Calculated properties

Within r²SCAN0, CuAu-type IrNb is found to have a shear modulus (isotropic average) of 110 GPa, a Young's modulus (isotropic average) of 293 GPa, an isotropic transverse contraction ratio of 0.337, an elastic stiffness constant C11 of 481 GPa, an elastic stiffness constant C12 of 193 GPa and an elastic stiffness constant C13 of 204 GPa. In the lab, it shows a Young's modulus of 268 GPa (L1_0). Ba(N3)2 (space group P21/m) was studied in PBE0, where its length of lattice vector a equals 5.474 angstrom, its lattice constant b equals 4.399 angstrom, its unit-cell edge length c equals 9.696 angstrom and its beta equals 99.13 degrees. In experiments on Ba(N3)2 (P21/m), a = 5.448, b = 4.399, c = 9.613 Å (single crystal, single-crystal X-ray diffraction, on the paper's own axes). tetragonal BH4K was studied in r²SCAN+D3, where its mean atomic volume equals 11.6 Å^3/atom. Experimentally, it has a volume of 12.01 Å³/atom (diffraction). wurtzite CdS (space group P63mc) was studied in DFT (PBE), where its highest Γ phonon frequency (with NAC) equals 280 1/cm. When it is measured, the zone-centre LO phonon is 305 cm⁻¹. calcite-type FeBO3 (space group R-3c) (on the r2SCAN+U structure) was studied in hybrid DFT (HSE06), where its computed VBM–CBM gap equals 3.66 eV. Within rev-vdW-DF2, PdSe (space group P42/mbc) is found to have a formation energy from the elements of -0.30 eV atom⁻¹. Within DFT (PBE), Fe2(SeO3)3 (space group P63/m) (remark: in its own antiferromagnetic order) is found to have a net magnetic moment μ of 0.00 μ_B/atom. In2S5Zn2 (space group R3m) was studied in LAK, where its computed smallest direct band-gap energy Eg,dir equals 0.38 eV. Experimentally, it has a band gap of 2.7 eV (IIIa, 300 K, direct, E perpendicular to c, absorption). Within optB86b-vdW, Heusler Co2MnSn is found to have a mean atomic volume of 13.1 Å^3/atom. Experiment gives Co2MnSn (Fm-3m) a volume of 13.57 Å³/atom (diffraction). Within BLYP, AsCuPbS3 (space group Pmn21) is found to have an εs of 15.3. Experimentally, it has a static permittivity of 40 (seligmannite, 295 K, at 2 GHz). Within rVV10, rock-salt LaSb (space group Fm-3m) is found to have a mean atomic volume of 35.8 Å^3/atom. Measurements on it find a volume of 33.93 Å³/atom (diffraction). Within revPBE+D3, Na3Li(SO4)2·6H2O (space group R3c) is found to have a shear modulus (isotropic average) of 15.7 GPa, a Young's modulus (isotropic average) of 40.5 GPa, an isotropic transverse contraction ratio of 0.285, an elastic stiffness constant C11 of 53.8 GPa, an elastic stiffness constant C12 of 20.9 GPa and an elastic stiffness constant C13 of 19.4 GPa.